Simulation summary

Compound & Symmetry & System & Functional & Result & observed \\
\hline
tetragonal Ba$_{2}$HfSnO$_{6}$ & No. 123 & - & HSE06 & calculated direct gap E$_{g}$^dir 4.32 eV; crystal density 7.76 g/cm^3 & - \\
triclinic NaFeS$_{2}$ & No. 1 & - & r2SCAN & largest site-resolved magnetic moment 3.53 μ_B; magnetisation μ$_{0M}$ 0.00 T & - \\
rhombohedral Ca$_{2}$Hg$_{2}$FeO$_{5}$ & No. 166 & - & r2SCAN+U & atomic volume 16.0 A^3/atom & - \\
ZrTc2 & P63/mmc & (0001) surface & r2SCAN & work function Φ 3.02 eV & - \\
rhombohedral KAu$_{3}$Tl$_{2}$As$_{2}$ & No. 166 & - & r2SCAN+rVV10 & calculated direct gap E$_{g}$^dir 0.89 eV & - \\
orthorhombic PrFeO$_{3}$ & No. 62 & - & HSE06 & formation energy from the elements -2.67 eV/atom & formation enthalpy -1365 kJ/mol, or -2.829 eV/atom (compiled experimental thermochemistry) \\
tetragonal Pd$_{4}$O$_{3}$Cl$_{2}$ & No. 119 & - & r2SCAN+rVV10 & crystal density 6.58 g/cm^3; energy above the convex hull of competing phases 65 meV atom⁻¹; cohesion energy 3.80 eV/atom & - \\
orthorhombic Cu$_{9}$O$_{8}$ & No. 47 & - & r2SCAN & magnetic moment per atom 0.00 μB per atom & - \\
LaCeAsTe & P21/m & - & PBE & magnetic moment per atom 0.26 μB per atom & - \\
tetragonal BaCaSi & No. 129 & - & PBE & crystal density 3.37 g/cm^3; energy above the convex hull of competing phases -33 meV atom⁻¹; cohesion energy 3.22 eV/atom; D(E$_{F}$) 0.019 per eV per atom & - \\
hexagonal Ti$_{5}$ZnSb$_{3}$ & No. 193 & - & r2SCAN & magnetic moment per atom 0.00 μB per atom & - \\
rhombohedral chromic sulfide & No. 167 & - & r2SCAN & atomic volume 17.1 A^3/atom & - \\
monoclinic magnesium tetraphosphide & No. 14 & - & HSE06 & calculated direct gap E$_{g}$^dir 1.80 eV & - \\
TlPd2Se3 & P-3m1 & - & optB86b-vdW & atomic volume 22.7 A^3/atom & - \\
zinc-blende cadmium(II) selenide & No. 216 & no spin & r2SCAN+rVV10 & calculated bandgap energy 1.02 eV & CdSe (zincblende, F-43m): band gap 1.7 eV (300 K) \\
monoclinic KLi(OH)$_{2}$·H$_{2}$O & No. 9 & - & r2SCAN+rVV10 & magnetic moment per atom 0.00 μB per atom & - \\
tetragonal MnNiSn$_{4}$ & No. 140 & - & r2SCAN+rVV10 & calculated bandgap energy 0.00 eV & - \\
triclinic Li$_{5}$V$_{2}$Mo$_{3}$O$_{10}$ & No. 2 & - & r2SCAN+U+rVV10 & calculated bandgap energy 1.29 eV & - \\
AgCa2SbSe4 & Cmmm & - & HSE06 & calculated bandgap energy 0.49 eV & - \\
FeSbS & Fdd2 & no spin & PBE & bulk modulus B$_{0}$ 120 GPa & - \\
orthorhombic CsAu$_{2}$F$_{7}$ & No. 64 & - & r2SCAN & formation energy from the elements -1.56 eV/atom & - \\
KNaLiP & F-43m & - & G₀W₀@r2SCAN & calculated difference between the direct and fundamental G0W0 band gaps without excitonic effects 0.00 eV & - \\
tetragonal LiMn$_{2}$AgSb$_{2}$ & No. 93 & - & r2SCAN & largest site-resolved magnetic moment 4.28 μ_B; magnetisation μ$_{0M}$ 0.00 T; energy by which FM order is favored over the best competing order -223 meV per magnetic atom & - \\
monoclinic K$_{3}$ScCl$_{6}$ & No. 14 & - & r2SCAN+rVV10 & atomic volume 28.4 A^3/atom & - \\
tetragonal CaSb$_{2}$O$_{4}$ & No. 123 & - & HSE06 & calculated direct gap E$_{g}$^dir 2.51 eV & - \\
orthorhombic Mg$_{2}$SiS$_{4}$ & No. 31 & - & r2SCAN & formation energy from the elements -1.26 eV/atom & - \\
TbRu2Si2 & I4/mmm & - & r2SCAN & atomic volume 16.6 A^3/atom & volume 16.53 Å³/atom (diffraction) \\
Ba2LaNbO6 & P21/c & - & r2SCAN & formation energy from the elements -3.30 eV/atom & - \\
tetragonal SrSmAlO$_{4}$ & No. 107 & - & r2SCAN & crystal density 6.44 g/cm^3; energy above the convex hull of competing phases -16 meV atom⁻¹ & - \\
Ni2SbF6 & P-31m & - & r2SCAN+rVV10 & atomic volume 13.3 A^3/atom & - \\
Rb2NpF8 & I4/mmm & - & r2SCAN & calculated direct gap E$_{g}$^dir 0.90 eV & - \\
Li4Ca3Si2N6 & P-1 & - & a fit to the RPA's screening (on r2SCAN's bands) & inverse screening radius 1.37 Å⁻¹ & - \\